DFT results

r²SCAN predicts that orthorhombic La₃O₃(BO₃) [Amm2, No. 38] has a volume of 15.9 Å³/atom. r2SCANh gives orthorhombic LuSBr [Pnma, No. 62] a volume of 28.2 Å³/atom. In experiments on Ti2Ga3 (P4/m), the volume is 15.84 Å³/atom (diffraction). PBE gives tetragonal Ti₂Ga₃ [P4/m, No. 83] a volume of 15.9 Å³/atom. r2SCAN+rVV10 gives rhombohedral RbAuF₆ [R3̄, No. 148] a volume of 15.1 Å³/atom. Measurements on MoTe2 (P63/mmc) find a volume of 24.96 Å³/atom (diffraction). r²SCAN gives 2H-molybdenum ditelluride [P6₃/mmc, No. 194] a volume of 27.0 Å³/atom. HSE06+D3 gives Cu3I2Cl [Cmc21] a volume of 23.9 Å³/atom. r2SCAN+U predicts that NiPdF4 [P-421m] has a volume of 12.6 Å³/atom. r2SCAN+U predicts that trigonal NaOsMoO₆ [P3, No. 143] has a volume of 13.0 Å³/atom. r²SCAN predicts that Rb5TlO4 [P21/m] has a volume of 22.3 Å³/atom. r2SCANh gives orthorhombic CsRu₂Se₃ [Cmcm, No. 63] a volume of 27.9 Å³/atom. r²SCAN predicts that cubic TaReTe [F4̄3m, No. 216] has a volume of 20.2 Å³/atom. r2SCAN+rVV10 gives tetragonal Cs₂FeAuBr₆ [I4/mmm, No. 139] a volume of 31.0 Å³/atom. r²SCAN predicts that orthorhombic CaNiIn₂ [Cmcm, No. 63] has a volume of 21.3 Å³/atom. r²SCAN predicts that cubic Rb₂TlAlH₆ [Fm3̄m, No. 225] has a volume of 15.9 Å³/atom. r²SCAN gives tetragonal cesium pertechnetate a volume of 21.3 Å³/atom. r²SCAN predicts that monoclinic LaYCu₆S₈ [Cm, No. 8] has a volume of 18.8 Å³/atom. r²SCAN predicts that orthorhombic La₂PtSi₃ [Fddd, No. 70] has a volume of 22.0 Å³/atom. PBE predicts that TlCaI3 [Cmcm] has a volume of 41.6 Å³/atom. PBE gives NdPdSn [P-62m] a volume of 23.4 Å³/atom. HSE06 predicts that Cu2ZnB2S5 [Cm] has a volume of 15.3 Å³/atom. r²SCAN predicts that Li2BaPb [Fm-3m] has a volume of 26.5 Å³/atom. r²SCAN predicts that tetragonal K₂CaC₄ [P4₂/nnm, No. 134] has a volume of 27.1 Å³/atom. r²SCAN predicts that orthorhombic WCoB₂ [Pnma, No. 62] has a volume of 9.1 Å³/atom. PBEsol predicts that Ta2Cr3Fe [P63/mmc] has a volume of 13.1 Å³/atom. r2SCAN+rVV10 gives KCr3As3 [P21/m] a volume of 21.8 Å³/atom. r²SCAN predicts that orthorhombic CsZnMnF₆ [Imma, No. 74] has a volume of 15.7 Å³/atom. r²SCAN gives rhombohedral RbPrO₂ [R3̄m, No. 166] a volume of 19.3 Å³/atom. r²SCAN predicts that monoclinic Na₁₁Mn₈(PO₄)P₈ [P2, No. 3] has a volume of 18.2 Å³/atom. r²SCAN predicts that rhombohedral Lu₂Ni₁₁Si₆ [R3̄m, No. 166] (no spin) has a volume of 12.2 Å³/atom. r²SCAN gives Fe6AuGa [R-3m] a volume of 13.0 Å³/atom. Experimentally, InI2 (Pnna) has a volume of 42.98 Å³/atom (diffraction). r2SCAN+rVV10 gives orthorhombic InI₂ (indium diiodide) [Pnna, No. 52] a volume of 42.2 Å³/atom. Experimentally, KSiO2(OH) (Cmce) has a volume of 13.10 Å³/atom (diffraction). r2SCAN+rVV10 predicts that monoclinic KSiO₂(OH) [P2₁, No. 4] has a volume of 13.2 Å³/atom.